{"compound": "monoclinic Na6LiAuS4", "space_group": "C2/m", "method": "PET-MAD-S 1.6 (machine-learned potential)", "lowest zone-centre optic mode frequency (negative when imaginary) [cm-1]": -33.81}
{"compound": "hexagonal CdIn2HfO6", "space_group": "P-6m2", "method": "MACE-MPA-0 (machine-learned potential)", "lowest zone-centre optic mode frequency (negative when imaginary) [cm-1]": -170.3}
{"compound": "tetragonal MgCoO2", "space_group": "P4/mmm", "method": "PET-OMat-S (machine-learned potential)", "lowest zone-centre optic mode frequency (negative when imaginary) [cm-1]": -244.6}
{"compound": "wurtzite indium(III) nitride", "method": "GFN1-xTB (tight binding)", "lowest zone-centre optic mode frequency (negative when imaginary) [cm-1]": 67.94}
{"compound": "cubic CaZrO3", "space_group": "Pm-3m", "experiment": "CaZrO3 (orthorhombic perovskite, Pnma): refractive index = 2.05 (at 589 nm, least principal value)", "method": "DFT (PBE)", "lowest zone-centre optic mode frequency (negative when imaginary) [cm-1]": -169.9, "average high-frequency dielectric constant": 4.624, "isotropically averaged refractive index n(λ → ∞)": 2.150, "double refraction (n_e − n_o)": 0.000}
{"compound": "trigonal hafnium(IV) telluride (HfTe2)", "space_group": "P-3m1", "system": "-1% biaxial strain in the (0001) plane", "method": "rev-vdW-DF2", "lowest zone-centre optic mode frequency (negative when imaginary) [cm-1]": 93.57}
{"compound": "willemite-II trisilicon tetranitride", "system": "-1% biaxial strain in the (001) plane", "experiment": "unstrained Si3N4 (amorphous): electronic permittivity = 3.8", "method": "DFT (PBEsol)", "lowest zone-centre optic mode frequency (negative when imaginary) [cm-1]": 269.7, "average high-frequency dielectric constant": 4.733}
{"compound": "NbS2", "system": "sheet", "method": "PET-OMAD-S (machine-learned potential)", "lowest zone-centre optic mode frequency (negative when imaginary) [cm-1]": 226.0}
{"compound": "Cs2MgS2O6", "space_group": "R-3m", "method": "MACE-MPA-0+D3(BJ) (machine-learned potential)", "lowest zone-centre optic mode frequency (negative when imaginary) [cm-1]": 86.36}
{"compound": "Ba2ZrPbO6", "space_group": "P4/mmm", "method": "SevenNet-l3i5 (machine-learned potential)", "lowest zone-centre optic mode frequency (negative when imaginary) [cm-1]": 64.41}
{"compound": "wurtzite CdTe", "space_group": "P63mc", "system": "+1.6% biaxial strain in the (0001) plane", "method": "Stillinger-Weber (force field)", "lowest zone-centre optic mode frequency (negative when imaginary) [cm-1]": 47.47}
{"compound": "orthorhombic SnGeO4", "space_group": "Cmmm", "system": "+1.5% uniaxial strain along [010]", "method": "PET-MAD-S 1.6 (machine-learned potential)", "lowest zone-centre optic mode frequency (negative when imaginary) [cm-1]": 137.6}
{"compound": "hexagonal diamond Si", "space_group": "P63/mmc", "system": "-1% biaxial strain in the (10-10) plane", "method": "DFT-LDA", "lowest zone-centre optic mode frequency (negative when imaginary) [cm-1]": 92.46}
{"compound": "PbHgSe2", "system": "sheet, +1.5% biaxial strain in its plane", "method": "r2SCAN meta-GGA", "lowest zone-centre optic mode frequency (negative when imaginary) [cm-1]": 11.92}
{"compound": "tetragonal SrCuGaP2", "space_group": "I-4m2", "method": "PET-OMat-S (machine-learned potential)", "lowest zone-centre optic mode frequency (negative when imaginary) [cm-1]": 74.79}
{"compound": "monoclinic ZrHf3O8", "space_group": "P2/m", "system": "on the lattice of ZrTi3O8", "method": "DFT-LDA", "lowest zone-centre optic mode frequency (negative when imaginary) [cm-1]": -74.21, "average high-frequency dielectric constant": 5.030, "isotropically averaged refractive index n(λ → ∞)": 2.243}
{"compound": "monoclinic HfSSe", "space_group": "P2/m", "system": "-0.5% uniaxial strain along [001]", "method": "PBE+D3(BJ)", "lowest zone-centre optic mode frequency (negative when imaginary) [cm-1]": 58.87}
{"compound": "h-TiAl2", "method": "optB88-vdW", "lowest zone-centre optic mode frequency (negative when imaginary) [cm-1]": 205.1}
{"compound": "1T-NbSe2", "space_group": "P-3m1", "method": "optB88-vdW", "lowest zone-centre optic mode frequency (negative when imaginary) [cm-1]": 141.3}
{"compound": "Hg3SeTe2", "space_group": "Imm2", "system": "on the lattice of Cd3SeTe2", "method": "PET-MAD-S 1.6 (machine-learned potential)", "lowest zone-centre optic mode frequency (negative when imaginary) [cm-1]": 19.26}
{"compound": "trigonal PTaC2", "space_group": "P3m1", "method": "PET-MAD-S 1.6 (machine-learned potential)", "remark": "doubtful: it relaxed to a cell whose proportions differ from the given one's by over 8%", "lowest zone-centre optic mode frequency (negative when imaginary) [cm-1]": 48.65}
{"compound": "ScBiO2Te", "space_group": "I4mm", "method": "DFT (PBE)", "lowest zone-centre optic mode frequency (negative when imaginary) [cm-1]": 39.29, "average high-frequency dielectric constant": 13.27, "isotropically averaged refractive index n(λ → ∞)": 3.643}
{"compound": "1T-hafnium(IV) selenide", "system": "+3% biaxial strain in the (0001) plane", "method": "optB88-vdW", "lowest zone-centre optic mode frequency (negative when imaginary) [cm-1]": 85.96}
{"compound": "rutile-type vanadium difluoride", "system": "+1% biaxial strain in the (001) plane", "method": "PW91", "lowest zone-centre optic mode frequency (negative when imaginary) [cm-1]": 39.30}
{"compound": "rhombohedral Li5As", "space_group": "R32", "method": "PET-MAD-S 1.6 (machine-learned potential)", "lowest zone-centre optic mode frequency (negative when imaginary) [cm-1]": 116.0}
{"compound": "Hf2ZrTiSi4", "space_group": "Pm", "method": "PET-OMAD-S (machine-learned potential)", "lowest zone-centre optic mode frequency (negative when imaginary) [cm-1]": 113.6}
{"compound": "1T-hafnium disulphide", "space_group": "P-3m1", "experiment": "electronic permittivity = 6.3 (in the basal plane, FTIR micro-reflectance), refractive index = 2.49", "method": "r2SCAN+D3(BJ)-ATM", "lowest zone-centre optic mode frequency (negative when imaginary) [cm-1]": 156.9, "average high-frequency dielectric constant": 7.390, "isotropically averaged refractive index n(λ → ∞)": 2.719}
{"compound": "hexagonal K3Cl2I", "space_group": "P-6m2", "method": "MACE-MPA-0+D3(BJ) (machine-learned potential)", "lowest zone-centre optic mode frequency (negative when imaginary) [cm-1]": 55.23}
{"compound": "orthorhombic Hf2TiO6", "space_group": "Immm", "system": "on the lattice of Hf2ZrO6", "method": "SevenNet-0 (machine-learned potential)", "lowest zone-centre optic mode frequency (negative when imaginary) [cm-1]": -148.1}
{"compound": "tetragonal Na4Cd2CS2", "space_group": "P4/mmm", "method": "r2SCAN meta-GGA", "lowest zone-centre optic mode frequency (negative when imaginary) [cm-1]": 37.96}
{"compound": "PdPt3", "space_group": "Pm-3m", "method": "DFT-LDA", "lowest zone-centre optic mode frequency (negative when imaginary) [cm-1]": 132.4}
{"compound": "orthorhombic SnSiO4", "space_group": "Pnc2", "method": "SevenNet-0 (machine-learned potential)", "remark": "doubtful: it relaxed to a cell whose proportions differ from the given one's by over 8%", "lowest zone-centre optic mode frequency (negative when imaginary) [cm-1]": 131.9}